Simulation summary

PbTl₂Sb (space group P4/nmm) by r²SCAN => formation energy 0.0 eV atom⁻¹
BiBaRa (space group P4/nmm) by r2SCAN+rVV10 => formation energy -0.9 eV atom⁻¹
Cs₇S₄I₈ (space group C222) by r2SCAN+rVV10 => formation energy -1.3 eV atom⁻¹
OsMgB₄ (space group Cmmm) by r²SCAN => formation energy -0.2 eV atom⁻¹
GaZrCu₂ (space group Fm-3m) by GGA-PBE => formation energy -0.3 eV atom⁻¹
In₂Ti₂Li (space group I4/mmm) by GGA-PBE => formation energy -0.2 eV atom⁻¹
naphthalene (space group P2₁/c) by r2SCAN+rVV10 => formation energy 0.0 eV atom⁻¹ [lab value: formation enthalpy = 78.53 kJ/mol (298.15 K, combustion calorimetry)]
CaAl2O4 (space group P63) by r²SCAN => formation energy -3.3 eV atom⁻¹ [lab value: CaAl2O4 (P21/c): formation enthalpy = -2323 kJ/mol, or -3.4394 eV/atom (298 K)]
dipotassium disilicate (space group Fdd2) by r2SCAN+rVV10 => formation energy -2.7 eV atom⁻¹ [lab value: K2Si2O5 (monoclinic, Cc): formation enthalpy = -2508.7 kJ/mol (298 K)]
lead(IV) fluoride (space group I4/mmm) by r2SCAN+rVV10 => formation energy -2.1 eV atom⁻¹ [lab value: formation enthalpy = -225 kcal/mol (298 K)]
GaSbO₃ (space group Pc) by r²SCAN => formation energy -1.7 eV atom⁻¹
Mg₄LuO₄N (space group I4/mmm) by HSE => formation energy -2.5 eV atom⁻¹
Th5SbTe4 (space group I4/m) by r²SCAN => formation energy -1.2 eV atom⁻¹
lithium hexafluoroantimonate(V) (space group R-3) by r²SCAN => formation energy -2.7 eV atom⁻¹
Sn2SeS3 (space group R-3m) by r²SCAN => formation energy -0.5 eV atom⁻¹
Ti2ReTc5 (space group R-3m) by r²SCAN => formation energy -0.3 eV atom⁻¹